* MnSeO4 (Cmcm), -2.25% biaxial strain in the (001) plane: DFT-r2SCAN average volume per atom 13 Å³/atom; vs measured: unstrained MnSeO4 (Pnma): volume = 13.39 Å³/atom (diffraction)